{"compound": "tetragonal Ba2Sr4Bi3O2 (100)", "space_group": "I4/mmm", "system": "7.6 Å thick layer", "method": "WC", "computed band-gap energy [eV]": 0.00}
{"compound": "rhombohedral SrCaNF (11-20)", "space_group": "R3m", "system": "9.0 Å thick layer", "method": "r²SCAN+SOC", "computed band-gap energy [eV]": 0.93}
{"compound": "monoclinic BaZnIn (010)", "space_group": "C2/m", "system": "7.5 Å thick layer", "method": "hybrid DFT (HSE06)", "computed band-gap energy [eV]": 0.00}
{"compound": "rhombohedral Rh2Pd3 (0001)", "space_group": "R-3m", "system": "11.1 Å thick layer", "method": "r²SCAN+D3(BJ)", "computed band-gap energy [eV]": 0.00}
{"compound": "rhombohedral Ti3InS6 (11-20)", "space_group": "R-3", "system": "11.6 Å thick layer", "method": "DFT (r2SCAN)", "computed band-gap energy [eV]": 0.00}
{"compound": "trigonal V2W (10-10)", "space_group": "P-3m1", "system": "3.7 Å thick layer", "method": "hybrid DFT (HSE06)", "computed band-gap energy [eV]": 0.00}
{"compound": "cubic La4Po3Te", "space_group": "Pm-3m", "method": "DFT-PBEsol", "computed band-gap energy [eV]": 0.00}
{"compound": "orthorhombic Cs3H2F", "space_group": "Immm", "method": "HISS+SOC", "computed band-gap energy [eV]": 4.18}
{"compound": "triclinic CuAg3Si2S2Se4", "space_group": "P1", "method": "hybrid DFT (HSE06)", "computed band-gap energy [eV]": 1.85}
{"compound": "hexagonal Ti3Co2Au3 (10-10)", "space_group": "P-62m", "system": "11.8 Å thick layer", "method": "HSEsol", "computed band-gap energy [eV]": 0.00}
{"compound": "Ca2V2O7", "space_group": "C2/m", "system": "(110) surface, 11.2 Å film", "method": "HISS", "computed band-gap energy [eV]": 5.76, "expt.": "bulk Ca2V2O7 (P-1): band gap 2.67 eV (powder, UV-visible absorption edge)"}
{"compound": "tetragonal ScHfTaO6", "space_group": "P42nm", "method": "r²SCAN+D3(BJ)-ATM", "computed band-gap energy [eV]": 4.00}
{"compound": "VAu", "space_group": "P21/m", "system": "(010) surface, 6.9 Å film", "method": "r²SCAN+SOC", "computed band-gap energy [eV]": 0.00}
{"compound": "CaIn2Ir4Ge4", "system": "(001)-oriented slab, with a thickness of about 13 Å, orientation given in the ordered crystal's own axes", "method": "hybrid DFT (HSE06)", "computed band-gap energy [eV]": 0.00}
{"compound": "NbW3C4", "space_group": "Fmm2", "method": "BEEF-vdW", "computed band-gap energy [eV]": 0.00}
{"compound": "tetragonal MgYAgAu", "space_group": "I4/mmm", "method": "HSE12s", "computed band-gap energy [eV]": 0.00}
{"compound": "trigonal SrCaAg2As2 (11-20)", "space_group": "P-3m1", "system": "8.9 Å thick layer", "method": "HISS", "computed band-gap energy [eV]": 0.85}
{"compound": "full-Heusler Sr2AuBi", "method": "mTASK", "computed band-gap energy [eV]": 1.28}
{"compound": "orthorhombic W2B3 (010)", "space_group": "Imm2", "system": "12.3 Å thick layer", "method": "HISS", "computed band-gap energy [eV]": 0.00}
{"compound": "monoclinic PtNiGa (100)", "space_group": "C2/m", "system": "12.0 Å thick layer", "method": "DFT-PBEsol", "computed band-gap energy [eV]": 0.00}
{"compound": "tetragonal AgCu5Zn4 (101)", "space_group": "P4/mmm", "system": "8.6 Å thick layer", "method": "hybrid DFT (HSE06)", "computed band-gap energy [eV]": 0.00}
{"compound": "rhombohedral Mg3TiRh4 (11-20)", "space_group": "R-3m", "system": "4.3 Å thick layer", "method": "hybrid DFT (HSE06)", "computed band-gap energy [eV]": 0.00}
{"compound": "tetragonal ZrPd2Cu (100)", "space_group": "I4/mmm", "system": "5.9 Å thick layer", "method": "r²SCAN+rVV10", "computed band-gap energy [eV]": 0.00}
{"compound": "CaYS2", "space_group": "P4/mmm", "system": "(110) surface, 11.0 Å film", "method": "HSE12s", "computed band-gap energy [eV]": 0.00}
{"compound": "Pb2HgO2Cl2", "space_group": "C2/m", "method": "hybrid DFT (HSE06)", "computed band-gap energy [eV]": 3.38}
{"compound": "Ta2NbP3", "space_group": "R32", "method": "hybrid DFT (HSE06)", "computed band-gap energy [eV]": 0.00}
{"compound": "tetragonal CaY2Cu (110)", "space_group": "P4/mmm", "system": "4.9 Å thick layer", "method": "HSEsol+SOC", "computed band-gap energy [eV]": 0.00}
{"compound": "orthorhombic AuAg4Al (010)", "space_group": "Cmmm", "system": "18.8 Å thick layer", "method": "hybrid DFT (HSE06)", "computed band-gap energy [eV]": 0.00}
{"compound": "trigonal Nb3TeI7", "space_group": "P3m1", "system": "two-dimensional crystal, 2 ML", "method": "DFT (LDA)", "remark": "doubtful: the gap is so narrow that the bands may be crossed or inverted", "computed band-gap energy [eV]": 0.13}
{"compound": "tetragonal MgAuCu2 (100)", "space_group": "I4/mmm", "system": "5.8 Å thick layer", "method": "HSEsol+SOC", "computed band-gap energy [eV]": 0.00}
{"compound": "cubic CdIrRhAl", "space_group": "F-43m", "method": "LAK", "computed band-gap energy [eV]": 0.00}
{"compound": "monoclinic KRbSn2SO2", "space_group": "C2/m", "method": "r²SCAN0", "computed band-gap energy [eV]": 1.98}